Compound	Symmetry	Case	Theory	Remark	Calculated smallest direct gap [eV]	lab value
alpha-trisilicon tetranitride	P31c	-	HSE06+D4	-	6.170	optical gap 5.6 eV (powder, diffuse reflectance edge)
ZrSi5C6	P3m1	-	HSE03	-	1.508	-
Ga4SSe2Te	Cm	+2.4% biaxial strain parallel to (001)	HSE06@PBE	-	1.301	-
2H-gallium(III) phosphide	-	-	LDA	-	1.113	GaP (P63mc): band gap 2.19 eV (nanostructure, film, 10 K, photoluminescence excitation)
titania (TiO2)	P6422	-	GFN1-xTB (tight binding)	-	3.199	TiO2 (anatase, I41/amd): smallest direct gap 3.5 eV
AlInN4Sc2	Pmmm	-1.5% biaxial strain parallel to (001)	GGA-PBE	-	0.833	-
tetragonal hafnium dioxide	-	-1.5% biaxial strain parallel to (001)	GGA-PBE	-	4.659	unstrained HfO2 (monoclinic, P21/c): smallest direct gap 5.61 eV (powder, 300 K, diffuse reflectance)
Bi2GeTe4	I-4m2	-	HSE	doubtful: the step to a band edge, which was taken from another method's bands, may not hold here	0.366	Bi2GeTe4 (alloy, R-3m): band gap 0.18 eV (10 K, photon-energy-dependent ARPES)
wurtzite magnesium telluride	-	-	PBE+D3(BJ)	-	2.599	band gap 3.49 eV (β, wurtzite, direct)
Al5B2N7	R3m	constrained to the Ga5B2N7 lattice	LDA	-	3.714	-
ordered Hf0.5Zr0.5O2	P-3m1	-	LDA (VWN)	-	4.293	-
gallium orthotantalate (GaTaO4)	Cmc21	under an applied pressure of 5 GPa	r²SCAN	-	3.330	-